First-principles data

[DFT (r2SCAN)] Al1 In7 P8 (#111): harmonic average of the effective mass of holes over crystal directions = 0.208 m_e
[DFT-PBE] lead zirconate titanate 50/50 (#99), uniaxial strain ∥ [001]: -3% (remark: doubtful): static dielectric constant ε0 = 135.0 [measured: PbZr0.5Ti0.5O3 (tetragonal perovskite, mainly c-axis oriented, slight rhombohedral content, P4mm): static permittivity = 250 (film, along c, 300 K, LCR meter)]
[DFT-PBEsol] Ge2 Si1 Sn1 (#160), under biaxial strain of -1% in the (0001) plane: out-of-plane strain ε⊥ for the (0001) orientation = 0.460 %
[DFT-PBEsol] Ba1 K1 Nb1 O6 Zr1 (#216), under biaxial strain of +0.8% in the (001) plane: cell volume per atom = 13.9 A^3/atom
[PET-OMAD-S (machine-learned potential)] Hf1 O6 Si2 (#21): cell volume per atom = 16.9 A^3/atom
[PBE+D3(BJ)] Bi1 Br1 Sb1 (#8), fixed BiSbCl cell: mean nearest-neighbour distance = 2.841 Å, mean distance between the Br site and its first-shell neighbors = 2.806 Å
[DFT (LDA)] Mo2TaNbO8 (Cmm2), -4.5% biaxial strain in the (001) plane: unit-cell parameter a = 6.565 Å, lattice parameter b = 6.577 Å, lattice parameter c = 5.984 Å, crystal density = 7.632 g/cm³, mean nearest-neighbour distance = 1.929 Å, shortest center-to-vertex distance in the O coordination polyhedron = 1.863 Å
[DFT-PBE] Al2 Cu1 Ni1 (#44), uniaxial strain ∥ [001]: +0.5%: N(E) within ~0.2 eV of EF = 0.382 states/eV per atom, ⟨vF⟩ = 6.645 10⁵ m/s
[GLLB-SC] SnSi5Ge6 (P-4m2): electron effective mass = 0.30 m_e
[PBE+D3(BJ)] Ca1 Cl2 H2 K2 (#123): cell volume per atom = 25.8 A^3/atom
[PBE0] C2 Si1 Sn1 (#115), under biaxial strain of +0.8% in the (001) plane: calculated VBM–CBM gap = 2.88 eV
[DFT-PBEsol] Ir1 Si8 Ti4 W3 (#6): cell volume per atom = 14.1 A^3/atom
[DFT-PBEsol] Cd4 Se3 Te1 (#215): calculated Eg^dir = 0.408 eV
[DFT (LDA)] CdI2-type stannic selenide: bulk elastic modulus = 47 GPa
[PET-MAD-S 1.6 (machine-learned potential)] Al2 O6 Sc1 Y1 (#155), at 1.5 GPa: cell volume per atom = 9.7 A^3/atom
[DFT-PBEsol] Hg1 S3 Se2 Zn4 (#8), under biaxial strain of -1% in the (0001) plane (remark: doubtful: the gap is so narrow that the bands may be crossed or inverted): calculated VBM–CBM gap = 0.14 eV
[DFT (r2SCAN)] Fe1 Mn1 Ni6 (#123), under biaxial strain of +1.5% in the (100) plane: magnetic moment per atom = 1.34 μB per atom
[DFT-PBE] Ta3Te2 (Aem2): cell volume per atom = 27.0 A^3/atom
[HSEsol] Ca1 O6 Sr1 Ti2 (#63), under biaxial strain of -2.25% in the (010) plane: calculated VBM–CBM gap = 3.67 eV
[MACE-MPA-0 (machine-learned potential)] Al1 K1 O6 Ti2 (#38): bulk elastic modulus = 76 GPa
[DFT-PBE] Al1 N2 Sc1 (#156), fixed InAlN2 cell: static dielectric constant ε0 = 12.4
[DFT-PBEsol] As1 Ba1 Cl1 Sr1 (#123): GH = 21.67 GPa, E_VRH = 54.41 GPa, single-crystal elastic constant C11 = 63.71 GPa, single-crystal elastic constant C12 = 34.38 GPa, single-crystal elastic constant C13 = 8.91 GPa, single-crystal elastic constant C33 = 102.3 GPa
[PET-OMAD-S (machine-learned potential)] Cd1 Pt1 Sc2 Zn2 (#38) (remark: without LO-TO splitting): ω_max(Γ) = 289 cm-1
[EAM (force field)] Co2 Fe1 Pd1 (#123): cell volume per atom = 12.4 A^3/atom
[SevenNet-0 (machine-learned potential)] Na1 Re1 S4 (#141) (remark: doubtful: it relaxed to a cell whose proportions differ from the given one's by over 8%; without LO-TO splitting): ω_max(Γ) = 497 cm-1
[PET-OMat-S (machine-learned potential)] CeLaCo2Si2 (P4mm): single-crystal elastic constant C44 = 49.33 GPa
[DFT (LDA)] Al5 Pt1 W2 (#123): N(E) within ~0.2 eV of EF = 0.532 states/eV per atom
[DFT-PBEsol] alpha-ditantalum carbide, under biaxial strain of -1.2% in the (0001) plane: density of states at the Fermi level = 0.238 states/eV per atom, strain energy Es = 7.442 meV/atom, average in-plane stress (tensile positive) = -7.247 GPa
[PET-OMat-S (machine-learned potential)] As1 Hg1 Se2 (#166): single-crystal elastic constant C44 = 5.69 GPa, isotropic Poisson ratio (VRH) = 0.395, polycrystalline longitudinal elastic wave velocity vl = 3.010 km s⁻¹, shear sound speed (polycrystalline) = 1.255 km s⁻¹, Debye temperature ΘD from the average sound velocity = 146.8 K
[DFT-PBEsol] carbon dioxide (#5): crystal density = 2.658 g/cm³, mean nearest-neighbour distance = 1.386 Å, unit-cell parameter a = 6.047 Å, lattice parameter b = 9.978 Å, lattice parameter c = 4.000 Å, β angle of the conventional unit cell = 114.3 degrees [measured: CO2 (solid, Pa-3): density = 1.627 g/cm³ (143 K)]
[DFT-PBE] InSbTe3 (Cc): mean bond length between the In site and its 6 nearest neighbours = 3.285 Å
[HSE06@PBE] platinic oxide, nanosheet, -1.6% in-plane biaxial strain: electron affinity (EA) = 4.65 eV